HSE run on lithium hexafluorotitanate (P42/mnm, tetragonal) finished: theoretical band gap = 6.78 eV
QSGW run on dimagnesium silicide (Fm-3m, cubic) finished: theoretical band gap = 0.87 eV [observed: band gap 0.77 eV (antifluorite, 0 K, indirect)]
HSE run on Sr2PBr (R-3m, rhombohedral) finished: theoretical band gap = 2.24 eV
r²SCAN+D4 run on MoSeS (P-3m1) finished: theoretical band gap = 0.87 eV [observed: MoSeS (Janus 1H monolayer, P3m1): optical gap 1.75 eV (monolayer, 77 K, photoluminescence)]
r²SCAN run on Ni7MoO16 (P-1, triclinic) finished: theoretical band gap = 0.00 eV
HSE run on ZrO2 (Pca21) finished: theoretical band gap = 5.52 eV [observed: ZrO2 (phase not stated): band gap 5.8 eV]
r²SCAN+rVV10 run on GeMo4S8 (F-43m) finished: theoretical band gap = 0.22 eV
DD-RSH-CAM with spin-orbit coupling run on TlO(OH) (Pnma, orthorhombic) finished: theoretical band gap = 2.06 eV
HSE run on Ge2Te3 (R-3m, rhombohedral) finished: theoretical band gap = 0.00 eV
r²SCAN run on orthorhombic samarium manganite (remark: 4f levels left out) finished: theoretical band gap = 0.90 eV
r²SCAN run on FeCoAl (P3m1, trigonal) finished: theoretical band gap = 0.00 eV
r²SCAN+rVV10 run on Cd2Sn2As3P (C2, monoclinic) finished: theoretical band gap = 0.18 eV